Calculated properties

rev-vdW-DF2 gives monoclinic ordered HfS1.5Te0.5 in Pm a volume of 24.7 Å³/atom.
PBEsol gives tetragonal Ni2NdGeSb in P4/nmm a volume of 17.5 Å³/atom.
PBEsol gives hexagonal PtFe3 in P63/mmc a volume of 12.4 Å³/atom. In experiments on PtFe3 (Pm-3m), the volume is 12.97 Å³/atom (diffraction).
r2SCAN gives triclinic Mg3Y2Ge2 in P-1 a volume of 22.6 Å³/atom.
PET-OMat-S (machine-learned potential) gives tetragonal In6TeSe2S12 in I4/m a volume of 26.8 Å³/atom.
PET-MAD-S 1.6 (machine-learned potential) gives tetragonal In5Y4Ba in P4/mmm a volume of 28.6 Å³/atom.
PET-OMAD-S (machine-learned potential) predicts that rhombohedral ZrSeH2 in R3m has a volume of 11.9 Å³/atom.
PET-OMat-S (machine-learned potential) gives monoclinic In2KRbSb2H2 in Pm a volume of 30.9 Å³/atom.